First-principles data

CaLi2Si (space group F-43m, No. 216) was studied in DFT (PBEsol), where its calculated smallest valence-to-conduction band gap at the same k-point equals 0.966 eV. Measurements on Ba2BiInS5 (Cmc21) find a volume of 27.36 Å³/atom (293 K, diffraction). Ba2BiInS5 (space group Cmc21) was studied in DFT (r2SCAN), where its atomic volume equals 27.8 Å^3/atom. Within DFT (LDA), Pt4RhFe (space group Amm2, No. 38) is found to have a D(E) averaged from about 0.2 eV below to about 0.2 eV above E_F of 1.284 states/eV per atom, a spin polarisation of the electronic states near the Fermi level of 18.85 % and a max. atomic spin moment m_s of 3.008 Bohr magnetons. Within r²SCAN+rVV10, nickel stannate (space group R-3, No. 148) is found to have a max. atomic spin moment m_s of 1.690 Bohr magnetons.